According to r2SCAN, Ag1 Bi2 Cu1 O2 Se2 in P-4m2, tetragonal has a ΔEf of -0.71 eV atom⁻¹. At the PBEsol level, Ag3 Al2 Co2 in C2/m, monoclinic (-2.4% biaxial strain in the (001) plane) shows a cell volume per atom of 13.8 Å3/atom. According to r2SCAN, α-quartz SiO2 in P3221 has a calculated minimum direct band gap of 6.876 eV. When SiO2 (P42/mnm) is measured, the optical gap is 8.75 eV (single crystal, 290 K, optical absorption threshold). According to PBEsol, Co2 Cu13 in C2/m, monoclinic has a ΔEf of 0.09 eV atom⁻¹. At the HSE06+D3(BJ) level, Hf3 S5 Te1 in P31m, trigonal shows a calculated band gap Eg of 1.49 eV. According to HSE06, Ba1 Fe4 O7 in P6_3/m, hexagonal (+0.75% uniaxial strain along [1-100]) (remark: not the ground state) has a cell volume per atom of 13.5 Å3/atom. As measured, unstrained Ba1 Fe4 O7 (P63/m) has a volume of 13.27 Å³/atom (diffraction). At the PBEsol level, hafnium oxysulfide in P2_13, cubic (-1.5% uniaxial strain along [001]) (remark: without LO-TO splitting) shows an ω_max(Γ) of 604 cm^-1. At the r2SCAN+rVV10 level, Cl1 Ni1 O3 Sr2 in P4/nmm, tetragonal shows a mean density of states in a window of roughly ±0.4 eV centred on EF of 0.253 states/eV per atom, a spin polarization near the Fermi level of 55.44 % and a largest local magnetic moment (spin contribution) of 0.928 Bohr magnetons. According to r2SCAN, MoCo7 in P-6m2 (remark: doubtful) has a cell volume per atom of 11.1 Å3/atom. According to GAM, Np1 Si3 in P4/mmm, tetragonal has a mean density of states in a window of roughly ±0.4 eV centred on EF of 1.064 states/eV per atom and a largest local magnetic moment (spin contribution) of 2.951 Bohr magnetons. According to r2SCAN+D3(BJ), Hf3TiSe8 in R-3m (at 1.5 GPa) has a volumetric strain of -4.118 %. According to MACE-MPA-0 (machine-learned potential), Ge1 Hf2 Nb1 O8 in Cmmm, orthorhombic has a bulk modulus B of 167 GPa. At the PBEsol level, Hg1 Pb5 S6 in C2/m, monoclinic (+1.6% biaxial strain in the (001) plane) (remark: doubtful: the gap is so narrow that the bands may be inverted) shows an average electron effective mass of 0.20 m0. According to PBEsol, Co7 Ir1 Ti8 in I4/mmm, tetragonal (at 4 GPa) has a mean density of states in a window of roughly ±0.4 eV centred on EF of 1.100 states/eV per atom, a spin polarization near the Fermi level of 11.68 % and a largest local magnetic moment (spin contribution) of 0.999 Bohr magnetons. According to r2SCAN, Cu1 Ga2 Mn1 Pd4 in P4/mmm, tetragonal (at 3 GPa) has a magnetic moment per atom of 0.00 μB/atom. According to HSE06, Be1 Cd1 Hg1 Se3 in P3m1, trigonal has a calculated minimum direct band gap of 1.215 eV and a harmonic mean of the directional hole effective masses of 0.267 m0. According to PBEsol, Co4 Ge1 Si1 Y2 in Amm2, orthorhombic (spins ferromagnetic) has a magnetic moment per atom of 0.05 μB/atom. At the MACE-MPA-0 (machine-learned potential) level, O9 P2 Ti2 in P2_1/c, monoclinic (+1.6% uniaxial strain along [010], other dimensions held) shows an energy relative to the unstrained structure of 1.238 meV/atom and a uniaxial stress σ (positive in tension) of 1.538 GPa. At the PET-MAD-S 1.6 (machine-learned potential) level, Ta1 Ti4 W5 in P4/mmm, tetragonal shows an arithmetic mean of the Voigt and Reuss shear moduli of 33.89 GPa, a VRH Young's modulus of 96.18 GPa, a single-crystal elastic constant C11 of 234.4 GPa, a single-crystal elastic constant C12 of 177.2 GPa, a single-crystal elastic constant C13 of 183.8 GPa and a single-crystal elastic constant C33 of 223.4 GPa. At the r2SCAN level, B1 Ga4 In3 Sb8 in P3m1, trigonal (+2.4% uniaxial strain along [11-20]) shows an energy relative to the unstrained structure of 3.590 meV/atom and a uniaxial stress σ (positive in tension) of 1.602 GPa. At the PET-OMat-S (machine-learned potential) level, Co1 Nb1 Ni2 Si5 in Imm2, orthorhombic shows a bulk modulus B of 153 GPa. According to vdW-DF-cx, Ca6 I6 O2 S1 in P-31m, trigonal has a bulk modulus B of 30 GPa. At the r2SCAN level, strontium hexafluorogermanate in Fm-3m, cubic shows a bulk modulus B of 55 GPa. According to HSE06, Ni7 Pt1 Sn8 in P-3m1, trigonal has a bulk modulus B of 128 GPa.